{"formula": "Cd₇I₁₂", "sg": "P2/m", "xc": "r2SCAN+rVV10", "density [g/cm^3]": 5.29, "decomposition energy (negative if stable) [meV atom⁻¹]": 26, "cohesive energy (E_coh) [eV atom⁻¹]": 2.05}
{"formula": "alpha-NaFeO2-type potassium bismuth sulfide", "xc": "rev-vdW-DF2", "net magnetic moment μ [μB/atom]": 0.0}
{"formula": "Ta₄Bi₂P₃", "sg": "P6₃/mmc", "xc": "r2SCAN+D4", "net magnetic moment μ [μB/atom]": 0.0}
{"formula": "Pd₃AsP₃Se₂", "sg": "Pbcn", "xc": "DFT-r2SCAN", "formation enthalpy [eV atom⁻¹]": -0.4}
{"formula": "cubic spinel zinc thioaluminate", "xc": "HSEsol", "cell volume per atom [Å3/atom]": 18, "lab value": "volume = 17.88 Å³/atom (diffraction)"}
{"formula": "BaSrH4", "sg": "P4/mmm", "xc": "DFT-r2SCAN", "B_0 [GPa]": 32}
{"formula": "BiCo₃C₉O₉", "sg": "P6₃mc", "xc": "r2SCAN+rVV10", "density [g/cm^3]": 3.03, "decomposition energy (negative if stable) [meV atom⁻¹]": 351, "cohesive energy (E_coh) [eV atom⁻¹]": 5.75}
{"formula": "Ta₁₀Ni₂Rh₃", "sg": "Pnnm", "xc": "DFT-r2SCAN", "shear modulus G [GPa]": 106, "modulus of elasticity [GPa]": 276}
{"formula": "MgAl₂Te₂S₂", "sg": "C2", "xc": "DFT-HSE06", "theoretical direct band gap [eV]": 2.67}
{"formula": "CuCrO4", "sg": "P21/m", "xc": "r2SCAN+U+rVV10", "theoretical band gap [eV]": 1.6}
{"formula": "La₂SiO", "sg": "R3̄m", "case": "(011̄5) surface plane", "xc": "DFT-r2SCAN", "γ_surf [J/m2]": 0.5}
{"formula": "Ba₂In₂Bi₃", "sg": "C2/m", "xc": "r2SCAN+rVV10", "density [g/cm^3]": 7.15, "decomposition energy (negative if stable) [meV atom⁻¹]": 14, "cohesive energy (E_coh) [eV atom⁻¹]": 3.17, "DOS at the Fermi level [per eV per atom]": 0.19}
{"formula": "Mn3In2Cl8", "sg": "R-3m", "xc": "r2SCAN+rVV10", "formation enthalpy [eV atom⁻¹]": -1.4}
{"formula": "LiBiS₂", "sg": "Fdd2", "xc": "DFT-r2SCAN", "formation enthalpy [eV atom⁻¹]": -0.8}
{"formula": "Ta₉In₃N₄", "sg": "P6₃/mcm", "case": "compare: mixture", "xc": "BEEF-vdW against the same mixture relaxed again", "ΔE vs. competing-phase mixture (BEEF-vdW) [meV atom⁻¹]": 72}
{"formula": "MgTi₂ON₂", "sg": "P4/nmm", "xc": "DFT-r2SCAN", "density [g/cm^3]": 4.79, "decomposition energy (negative if stable) [meV atom⁻¹]": 48, "cohesive energy (E_coh) [eV atom⁻¹]": 6.15, "DOS at the Fermi level [per eV per atom]": 0.32}